DFT results

GaAlSb2 [P-4m2], +1.5% biaxial strain in the (001) plane by PET-OMat-S+D3(BJ) (machine-learned potential) -> energy relative to the unstrained structure 3.065 meV/atom, ⟨σ∥⟩ (tension positive) 1.120 GPa
BeTe [F-43m] by PBEsol -> ν (Hill average) 0.224, speed of sound (longitudinal, polycrystalline) 4.752 km/s, shear sound speed (polycrystalline) 2.834 km/s, elastic Debye temperature θD 333.1 K
VRuN2 [P-6m2] by PBE -> mean atomic volume 9.4 Å³ per atom
cubic BAs [F-43m], +2.25% biaxial strain in the (001) plane by HSE06 -> theoretical smallest direct gap 3.769 eV; vs experiment: unstrained BAs (F-43m): smallest direct gap 4.12 eV (298 K, ellipsometry)
defect chalcopyrite Al2HgSe4 [I-4] by PET-MAD-S 1.6 (machine-learned potential) -> G_VRH 21.69 GPa, polycrystalline Young's modulus (Hill) 54.58 GPa, elastic tensor component C11 55.75 GPa, elastic tensor component C12 24.02 GPa, elastic tensor component C13 31.12 GPa, elastic tensor component C33 55.74 GPa
B1 table salt by PBEsol -> K0 26 GPa; vs experiment: bulk modulus 24 GPa (NaCl structure, 298 K, adiabatic)
BeZnS2 [P-4m2] by PET-OMat-S (machine-learned potential) -> G_VRH 45.62 GPa, polycrystalline Young's modulus (Hill) 115.0 GPa, elastic tensor component C11 146.9 GPa, elastic tensor component C12 29.84 GPa, elastic tensor component C13 59.98 GPa, elastic tensor component C33 125.4 GPa
zincblende aluminium phosphide [F-43m], under 6 GPa by rSCAN -> orientationally averaged effective hole mass (harmonic average) 0.373 m_e
α-magnesium hydride [P4_2/mnm], under 2.5 GPa by PBEsol -> mean atomic volume 9.6 Å³ per atom; vs experiment: MgH2 (P42/mnm) at ambient pressure: volume 10.27 Å³/atom (diffraction)
fcc elemental silver, -1.5% isotropic strain within the (001) plane by WC -> product of resistivity and electron mean free path in the ab plane 8.359 10⁻¹⁶ Ω m², ρ0 × λ (∥ c) 8.290 10⁻¹⁶ Ω m²
D022 niobium trialuminide, uniaxial [110] strain of +1% by PBEsol -> mean atomic volume 15.8 Å³ per atom
PdRuHfSi2 [I-4m2], with the lattice vectors of HfRuNiSi2 by PBEsol -> mean nearest-neighbour (NN) spacing 2.399 Å, Pd-site bond length averaged over the 4 nearest neighbours 2.326 Å
anatase hafnium dioxide by PBE0 -> theoretical band gap 6.87 eV; vs experiment: HfO2 (phase not stated): band gap 5.68 eV (approximate value)
PbSb2O6-type CaSb2O6 [P-31m] by GW (G0W0 from PBE) -> theoretical band gap 4.87 eV; vs experiment: band gap 3.6 eV (layered structure)
zincblende zinc(II) sulfide [F-43m], uniaxial [111] strain of -2.4% by PBEsol -> wavenumber of the lowest-lying optical phonon at the Brillouin zone centre (negative if imaginary) 285.9 cm⁻¹, average lattice thermal conductivity at 300 K 44.14 W/(m K), κL perpendicular to c at 300 K 45.30 W/(m K), c-axis phonon thermal conductivity κph at T = 300 K 41.82 W/(m K), κl,avg (300 K, no isotope scattering) 51.59 W/(m K); vs experiment: ZnS (cubic, F-43m): thermal conductivity 27 W/(m K) (single crystal, undoped); unstrained ZnS (cubic, F-43m): thermal conductivity 0.27 W/(cm K) (300 K); unstrained ZnS (sphalerite, F-43m): thermal conductivity 26.6 W/(m K) (single crystal, 273 K)
L12 scandium trialuminide [Pm-3m], +1.6% isotropic strain within the (111) plane by r2SCAN -> electronic density of states near the Fermi level (within about 0.2 eV) 0.315 states/eV per atom, mean carrier speed at the Fermi energy 7.499 10⁵ m/s, polarization-averaged intraband plasma energy 5.852 eV, free-carrier plasma energy in the ab plane 5.849 eV, c-axis Drude plasma frequency 5.856 eV, bulk resistivity × MFP, directional mean 13.33 10⁻¹⁶ Ω m²